Task: estimate the DFT-HSE06 result for O3 Te1 (space group Cmcm).
Answer: computed Eg^dir 2.66 eV and computed band gap with SOC 2.67 eV
Measurements on O3 Te1 (R-3c) find an optical gap of 3.1 eV (at an unstated temperature, by diffuse reflectance).

Q: What does DFT-HSE06 give for Zn3BN3 (space group P63/mmc)?
A: The computed Eg^dir is 1.52 eV.

Task: estimate the DFT-HSE06 result for Al2 Li1 N4 V1 (space group I-42m).
Answer: computed Eg^dir 3.86 eV

Q: What does DFT-r2SCAN give for theta-Al2O3?
A: The computed Eg^dir is 5.89 eV.
When Al2O3 (α, R-3c) is measured, the band gap is 8.7 eV (single crystal).

Q: What does DFT-HSE06 give for RbTaNb2O8 (space group P1)?
A: The computed Eg^dir is 3.97 eV.

Task: estimate the DFT-HSE06 result for ilmenite MgSnO3 (without spin polarization).
Answer: computed Eg^dir 4.82 eV and ρ 5.64 g/cm3

Q: What does DFT-HSE06 give for lambda-LaBO3?
A: The computed Eg^dir is 6.70 eV, the computed band gap with SOC is 6.67 eV, the ρ is 5.31 g/cm3 and the formation energy with respect to competing phases is -62 meV per atom.
As measured, LaBO3 (high-temperature monoclinic, P21/m) has a density of 5.06 g/cm³ (directly measured density).

Task: estimate the DFT-HSE06 result for AcTaO4 (space group Pnma).
Answer: computed Eg^dir 4.89 eV

Q: What does DFT-HSE06 give for B3 Ca1 N1 (space group P2_1/c)?
A: The computed Eg^dir is 1.88 eV.

Task: estimate the DFT-HSE06 result for As1 Nb1 O4 (space group P2_1/c).
Answer: computed Eg^dir 4.14 eV

Q: What does DFT-HSE06 give for O6 Sc1 Y3 (space group Ia-3)?
A: The computed Eg^dir is 5.40 eV, the ρ is 4.81 g/cm3 and the formation energy with respect to competing phases is 28 meV per atom.

Task: estimate the DFT-HSE06 result for Cu2 Hf1 Mg1 O4 (space group Pnnm).
Answer: computed Eg^dir 3.69 eV and computed band gap with SOC 3.59 eV

Task: estimate the DFT-HSE06 result for Ca3 In2 S4 (space group P-3m1).
Answer: computed Eg^dir 1.80 eV

Q: What does DFT-HSE06 give for Ag5 B10 Cu1 O18 (space group P2_1)?
A: The computed Eg^dir is 3.13 eV.

Q: What does DFT-HSE06 give for Ba3TiSnS7 (space group P63)?
A: The computed Eg^dir is 1.35 eV.

Q: What does DFT-HSE06 give for Ba2MgH2O2 (space group I4/mmm)?
A: The computed Eg^dir is 4.43 eV and the ρ is 5.19 g/cm3.

Q: What does DFT-HSE06 give for O2 Si1 (space group I4_1/amd)?
A: The computed Eg^dir is 7.47 eV.
In the lab, O2 Si1 (P42/mnm) shows an optical gap of 8.75 eV (single crystal, 290 K, optical absorption threshold).

Task: estimate the r2SCAN+D4 result for LiC32O4N2H33 (space group P1).
Answer: computed Eg^dir 2.75 eV

Task: estimate the DFT-HSE06 result for B2 O5 Th1 (space group Pmn2_1).
Answer: computed Eg^dir 5.95 eV and ρ 7.75 g/cm3
As measured, B2 O5 Th1 (monoclinic, C2/m) has a density of 5.53 g/cm³.

Task: estimate the DFT-HSE06 result for γ-Ca2SiO4.
Answer: computed Eg^dir 6.07 eV

Q: What does DFT-HSE06 give for Hf3 N8 Y4 (space group P4_132)?
A: The computed Eg^dir is 1.80 eV, the ρ is 7.93 g/cm3 and the formation energy with respect to competing phases is 27 meV per atom.

Q: What does r2SCAN+rVV10 give for cinnabar (HgS) (space group P3_121)?
A: The computed Eg^dir is 1.68 eV.
Experiment gives it a band gap of 2.1 eV (cinnabar (alpha), direct).

Q: What does DFT-HSE06 give for La6MgAl3AsSe13 (space group P3)?
A: The computed Eg^dir is 2.54 eV and the computed band gap with SOC is 2.31 eV.

Task: estimate the DFT-r2SCAN result for O17 Pb12 (space group P-1).
Answer: computed Eg^dir 1.38 eV